First-principles data

monoclinic Y2O3 by r2SCAN → mean atomic volume 13.8 A^3/atom [expt.: Y2O3 (Ia-3): volume = 14.90 Å³/atom (295 K, diffraction)]
AgCuS in Cmcm by the study of doping limits (r²SCAN, against HSE06's band edges) → upper limit of the Fermi level under n-type doping, measured down from the CBM 0.57 eV
trigonal AlMn8Zr2Hf in P3m1 by r2SCAN → G 71 GPa, Young's modulus E 164 GPa
hexagonal La4CaSi3O13 in P6_3 by r2SCAN → computed E_g 5.26 eV
orthorhombic AlYGeO5 in Pbam by r²SCAN+U ΔSCF, scaled to measurement → estimated position of the lowest-energy 4f–5d absorption of trivalent cerium 3.27 eV
orthorhombic Zn5Rh6Mn in Cmmm by r2SCAN → formation energy from the elements -0.45 eV/atom
trigonal Zn5Te4Se in P3m1, carbon interstitial (C_{i}) by r²SCAN+rVV10 (remark: with the framework broken) → interstitial carbon binding energy -4.45 eV
eta′-Sn5Cu6, (112) slab by r2SCAN → surface energy γ 0.83 J/m²
monoclinic Pd3Te4 in C2/m, (100) slab by RPBE → RPBE adsorption energy of H 0.48 eV, adsorption energy of CO calculated with the RPBE functional -0.01 eV, ΔE(*H) − ΔE(*CO) (GGA-RPBE) 0.50 eV
Mo9O26 in P2/c by r²SCANh → maximum local magnetic moment 0.12 μB, J_s 0.02 T
orthorhombic ZnBaO2 in Cmcm by r²SCAN+U, scaled to measurement → Mn²⁺ emission energy (r2SCAN+U) 2.24 eV
tetragonal IrRu2 in I4/mmm, (103) slab by RPBE → RPBE adsorption energy of N -0.96 eV